When the barium strontium zirconium oxide BaSrZr2O6 (Amm2) is calculated with rigid-ion Morse (force field) (remark: doubtful), the bulk elastic modulus is 181 GPa.

We ran GFN1-xTB (tight binding) on GeSi2N4 (Pm) and found that its conduction-band effective mass is 0.88 m₀.

We ran SevenNet-l3i5 (machine-learned potential) on the calcium copper tin oxide CaCuSnO4 (I4mm) and found that its cell volume per atom is 12.1 Å³ per atom.

We ran PBE0 on ordered Hg0.5Zn0.5Se (P63mc) (at the lattice parameters of HgZnS2) and found that its theoretical bandgap is 1.51 eV.

We ran PBEsol on silica (C2) and found that its conduction-band effective mass is 0.59 m₀. Measurements on SiO2 (amorphous) find an electron mass of 0.5 m_e (film, tunnelling effective mass, thermally grown thin oxide, Fowler-Nordheim tunnelling).

We ran rVV10 on the zirconium tin selenide ZrSn3Se8 (P-3m1) and found that its single-crystal elastic constant C33 is 34.93 GPa, its single-crystal elastic constant C44 is 8.80 GPa and its ν_VRH is 0.279.

When ordered W0.5Mo0.5S2 (P-6m2) (under uniaxial strain of +1.5% in the [0001] direction, other dimensions fixed) is calculated with GFN1-xTB (tight binding) (remark: doubtful: it relaxed to a cell whose proportions differ from the given one's by over 8%), the lowest Γ-point phonon frequency excluding acoustic modes (imaginary reported as negative) is 19.49 cm⁻¹.

When InPt intermetallic (Pm-3m) is calculated with PBEsol, the cell volume per atom is 17.4 Å³ per atom.

We ran PBE on T′-praseodymium cuprate (I4/mmm) (biaxial ε_∥ = -0.5%, (001) plane) and found that its perpendicular strain ε_⊥ along the (001) normal is 0.274 %.

We ran PBEsol on Hf3Nb2Cr3N8 (Pm) and found that its cell volume per atom is 10.1 Å³ per atom.

We ran PBE on the hafnium zirconium titanium nitride Hf3Zr3TiN7 (I4mm) and found that its theoretical bandgap is 0.00 eV.

We ran SevenNet-l3i5 (machine-learned potential) on Nb2O5 (C2/m) and found that its cell volume per atom is 19.0 Å³ per atom. Measurements on Nb2O5 (C2/c) find a volume of 11.91 Å³/atom (diffraction).

We ran r2SCAN on K6CO (P-6m2) and found that its theoretical bandgap is 0.00 eV.

We ran PBEsol on CsRbGe2Cl6 (Pm) (+0.8% uniaxial strain along [100]) and found that its energy relative to the unstrained structure is -0.031 meV per atom and its applied uniaxial stress (σ > 0 for tension) is 0.117 GPa.

We ran PET-OMAD-S (machine-learned potential) on TiVGe2Si2 (F222) and found that its E_f is -0.48 eV atom⁻¹.

When PZO (Amm2) is calculated with GLLB-SC, the directionally averaged hole effective mass (harmonic mean) is 0.733 m₀.

We ran r2SCAN on Na3As-type sodium antimonide and found that its lattice parameter a is 5.320 Å, its c-axis length is 9.473 Å, its theoretical density is 2.728 g/cm3, its mean distance to the closest neighbouring atom is 3.111 Å, its minimum first-shell coordination distance d_min of Sb is 3.072 Å and its maximum distance from Sb to its first-shell neighbors is 3.457 Å. When it is measured, a = 5.355, c = 9.496 Å (Na3As type) and the density is 2.68 g/cm³ (hexagonal, calculated from X-ray cell).

We ran MACE-MPA-0 (machine-learned potential) on ordered Sn0.5Si0.5O2 (F-43m) (remark: without LO-TO splitting) and found that its highest-frequency Γ mode without LO–TO splitting is 1032 cm⁻¹.

When FePtPdNi intermetallic (Pmmm) (biaxial ε_∥ = +0.75%, (010) plane) is calculated with PBEsol, the net magnetization is 1.16 μ_B/atom.

When BiSbSe3 (R3m) is calculated with r²SCAN+D4, the bulk elastic modulus is 32 GPa.

We ran HSE06@PBE on Ca3SiS (P3m1) (pressurized to 2 GPa) and found that its theoretical minimum direct band gap is 1.505 eV.

We ran r2SCAN on KO3Br (R3m) and found that its directionally averaged hole effective mass (harmonic mean) is 1.807 m₀.

When the lanthanum aluminum tantalum oxide LaAlTa2O8 (P2) is calculated with PBE, the theoretical minimum direct band gap is 3.752 eV.

We ran LDA on a freestanding sheet of ordered Hf0.5Ti0.5S2 and found that its VBM depth below vacuum is 6.29 eV.